Q: What does GGA-PBE give for olivine-type Mg2S4Sn?
A: The formation energy is -0.97 eV per atom.

Task: estimate the MACE-MPA-0 (machine-learned potential) result for kotoite (B2Mg3O6).
Answer: formation energy -2.80 eV per atom

Task: estimate the PBE+D3(BJ) result for a sheet of Sb2Se3 (Pnma) (1 layer).
Answer: formation energy -0.13 eV per atom

Task: estimate the MACE-MPA-0 (machine-learned potential) result for Cs2O (R-3m).
Answer: formation energy -1.08 eV per atom
In the lab, it shows a formation enthalpy of -345.9 kJ/mol (298 K, thermochemical tables).

Q: What does PET-MAD-S 1.6 (machine-learned potential) give for PtS2Se2Sn (C2/m) (remark: doubtful: it includes the strain energy of another functional's geometry)?
A: The formation energy is -0.45 eV per atom.

Task: estimate the PET-OMat-S (machine-learned potential) result for PdRuSi4 (R-3m).
Answer: formation energy -0.28 eV per atom

Task: estimate the PBE+D3(BJ) result for a nanosheet of NbSe4Y (P2/m) (layer number N = 1).
Answer: formation energy -0.99 eV per atom

Q: What does GGA-PBE give for AlCo3Fe2 (P-3m1) (remark: doubtful: it includes the strain energy of another functional's geometry)?
A: The formation energy is -0.23 eV per atom.